1. InBSb$_2$ [P$\bar{4}$m2], ε$_{biax}$ = +1% in the (001) plane: r2SCAN E$_{strain}$ 1.517 meV per atom, mean in-plane stress (negative in compression) 0.994 GPa
2. Zr$_2$CaSrO$_6$ [Imm2]: PBEsol calculated energy band gap 3.67 eV
3. NbTaLi$_2$S$_6$ [R3]: HSE06@PBE calculated lowest direct bandgap 1.821 eV
4. Au$_4$Pd [C2/m], (010)-plane biaxial strain: +3%, cell clamped out of plane: PBEsol (remark: doubtful: the k-mesh, or the interpolation on it, may be too coarse) mean density of states in a window of roughly ±0.2 eV centred on E$_F$ 0.364 states/eV per atom
5. AlB$_3$N$_4$ [R3m]: PBE (remark: without LO-TO splitting) highest-frequency Γ mode without LO–TO splitting 1203 1/cm
6. SnAuCe [P6$_3$mc], +2% uniaxial deformation along [0001]: PBEsol lattice parameter a 4.711 angstrom, lattice constant c 7.551 angstrom, ρ 10.43 g/cm3, average distance from each atom to its closest neighbor 2.886 angstrom, shortest bond length from Ce to its first coordination sphere 3.058 angstrom, distance from Ce to its farthest first-shell neighbor 3.775 angstrom; vs experimental value: unstrained SnAuCe (P63mc): a = 4.727, c = 7.716 Å (diffraction)
7. ordered Hf$_{0.5}$Zr$_{0.5}$N [P$\bar{3}$m1], +0.75% uniaxial deformation along [11$\bar{2}$0]: LDA mean density of states in a window of roughly ±0.2 eV centred on E$_F$ 0.273 states/eV per atom, E$_{strain}$ 0.877 meV per atom, σ$_{uniaxial}$ (tensile > 0) 3.582 GPa
8. HfVNb2N4 [P2/m], +1.6% biaxial strain in the (100) plane, other dimensions held: r2SCAN mean density of states in a window of roughly ±0.2 eV centred on E$_F$ 0.603 states/eV per atom, E$_{strain}$ 10.81 meV per atom, mean in-plane stress (negative in compression) 10.22 GPa